Computed values

BaS (F-43m); PBE; atomic volume: 43.9 Å^3/atom [measured: BaS (Fm-3m): volume 32.58 Å³/atom (diffraction)]
Ga₃In₅P₃Sb₅ (Pm, monoclinic), +2.4% (100) biaxial strain; PET-OMAD-S (machine-learned potential); atomic volume: 29.3 Å^3/atom
PtMo (P4/mmm, tetragonal); LDA; atomic volume: 14.7 Å^3/atom
HfZrSe4 (C2/m); PET-OMat-S+D3(BJ) (machine-learned potential); atomic volume: 24.3 Å^3/atom
bcc Nb; vdW-DF-cx; atomic volume: 17.7 Å^3/atom [measured: volume 18.56 Å³/atom (diffraction)]
PbCaZr2O6 (I-42m); r²SCAN; atomic volume: 13.6 Å^3/atom
2H-WSe₂ (P6₃/mmc, hexagonal), -0.8% uniaxial deformation along [1-100]; PBE+D3(BJ); atomic volume: 19.7 Å^3/atom [measured: unstrained WSe2 (P63/mmc): volume 20.26 Å³/atom (diffraction)]
Gd2CoC4 (Ibam); PBE+U; atomic volume: 13.5 Å^3/atom
rock-salt PbTe (Fm-3m), -0.75% uniaxial strain along [111]; CHGNet 0.3.0 (machine-learned potential); atomic volume: 35.5 Å^3/atom [measured: unstrained PbTe (Fm-3m): volume 33.60 Å³/atom (diffraction)]
Hf₂GeSiO₈ (I-4, tetragonal), -3% uniaxial deformation along [100]; PBEsol; atomic volume: 9.9 Å^3/atom
L12 Ag₃Au; EAM (force field); atomic volume: 16.8 Å^3/atom
Al₂GaPAs₂ (P3m1, trigonal), under 1 GPa; SevenNet-0+D3(BJ) (machine-learned potential); atomic volume: 21.6 Å^3/atom
B3 AlP; RPBE; atomic volume: 21.3 Å^3/atom
Zn₃HgS₂Se₂ (P3m1, trigonal); PBE+D4; atomic volume: 22.8 Å^3/atom
GaAg₂LuO₄ (P-1, triclinic), P-1-ordered; MACE-MPA-0 (machine-learned potential); atomic volume: 14.1 Å^3/atom
Ti₂CaSrO₆ (I-42m, tetragonal), under 6 GPa; rigid-ion Morse (force field); atomic volume: 11.3 Å^3/atom
RuTaN₂ (P-6, hexagonal), under 6 GPa; PBE; atomic volume: 10.9 Å^3/atom
1T-HfS₂; LDA; atomic volume: 20.6 Å^3/atom
CrKBr₃ (Pm-3m, cubic); PBEsol; atomic volume: 27.6 Å^3/atom
GaIn₂As₃ (P3m1, trigonal); rSCAN; atomic volume: 26.6 Å^3/atom
NbIr₂TiO₈ (Cmmm, orthorhombic), under 12 GPa; PBE; atomic volume: 10.7 Å^3/atom
CaMg2Tb2Mn13 (R-3m); PBE; atomic volume: 15.6 Å^3/atom
Pb₁₃Co₄Pr₇ (P4/m, tetragonal); PBE; atomic volume: 26.9 Å^3/atom
AlTlS2 (P63/mmc); PBEsol; atomic volume: 20.2 Å^3/atom
NbTaC (P-3m1, trigonal); PBEsol; atomic volume: 13.7 Å^3/atom
Li₂GeO₃ (Cmc2₁, orthorhombic); SevenNet-l3i5 (machine-learned potential); atomic volume: 11.1 Å^3/atom [measured: volume 10.66 Å³/atom (diffraction)]
NaCO₂ (P2₁/c, monoclinic); PET-OMat-S+D3(BJ) (machine-learned potential); atomic volume: 11.8 Å^3/atom [measured: volume 11.71 Å³/atom (140 K, diffraction)]
zincblende Sn₀.₅Ge₀.₅; PET-OMat-S (machine-learned potential); atomic volume: 30.0 Å^3/atom
Na₃OBr (Pm-3m, cubic); PBE; atomic volume: 19.6 Å^3/atom
BiK₆SbO₈ (P2, monoclinic); PBEsol; atomic volume: 16.7 Å^3/atom
LaOCl (P4/nmm, tetragonal); PBE; atomic volume: 20.1 Å^3/atom [measured: volume 19.46 Å³/atom (diffraction)]
WP (P-6m2, hexagonal), -1.5% (0001) biaxial strain; PBE; atomic volume: 14.3 Å^3/atom [measured: unstrained WP (Pnma): volume 14.39 Å³/atom (diffraction)]